Calculated properties

With DFT-r2SCAN, we obtain for NaS (R3m) a mean lattice thermal conductivity at 300 K of 1.756 W/(m K), a lattice thermal conductivity across the c axis at 300 K of 1.980 W/(m K), a lattice thermal conductivity along the c axis at 300 K of 1.308 W/(m K) and a mean lattice thermal conductivity at 300 K with a single isotope of each element of 1.757 W/(m K).
With DFT-HSE06, we obtain for La3Pb2Ga (P-3m1) a calculated band gap of 0.0 eV.
Calculations on Ru7Al (P-6m2) with GFN1-xTB (tight binding) yield a volume of 14 Å³/atom.
Calculations on KSe (P63/mmc) with AM05 yield a calculated band gap of 1.0 eV.
With PET-MAD-S 1.6 (machine-learned potential), we obtain for PbSi3Ge4 (R3m) (-0.75% biaxial strain in the (0001) plane) a volume of 23 Å³/atom.
Calculations on Y3As2 (R-3m) with PET-OMat-S (machine-learned potential) yield a shear modulus (Hill average) of 30.58 GPa, a Young's modulus (Hill average) of 77.26 GPa, an elastic constant C11 of 107.0 GPa, an elastic constant C12 of 20.15 GPa, an elastic constant C13 of 33.86 GPa and an elastic constant C33 of 99.92 GPa.
Calculations on InSnS3 (P-31m) with rVV10 yield a bulk modulus of 32 GPa.
With MACE-MPA-0 (machine-learned potential), we obtain for Zn4TaPN6 (Cm) (remark: without LO-TO splitting) a highest zone-center phonon of 821 cm-1.
With r²SCAN+D3(BJ), we obtain for K2ScInO4 (P2/m) (remark: doubtful) a hole mass (harmonic mean over directions) of 1.292 m_e.
Calculations on HgCd2S2Se (R3m) with DFT (LDA) yield a formation energy of -0.5 eV/atom.
Calculations on Rb2AuCuSe2 (C2/m) with B1WC yield a calculated smallest direct gap of 2.522 eV.
With PET-OMAD-S (machine-learned potential), we obtain for PdInAgCu (P4mm) (remark: without LO-TO splitting) a highest zone-center phonon of 176 cm-1.
Calculations on ScCo2BSi (Fmm2) with WC yield a calculated band gap of 0.0 eV.
Calculations on Li2GeSe3 (Imm2) (-1% biaxial strain in the (001) plane) with DFT-r2SCAN yield an energy relative to the unstrained cell of 0.741 meV/atom and a mean in-plane stress, positive in tension of -0.508 GPa.
Calculations on brownmillerite Sr2In2O5 (+0.8% uniaxial strain along [100]) with r²SCAN+D3(BJ)+SOC yield a volume of 15 Å³/atom. In experiments on unstrained Sr2In2O5 (Ima2), the volume is 15.46 Å³/atom (diffraction).
Calculations on W3Mo5 (P-4m2) with DFT-PBEsol (remark: without LO-TO splitting) yield a highest zone-center phonon of 261 cm-1.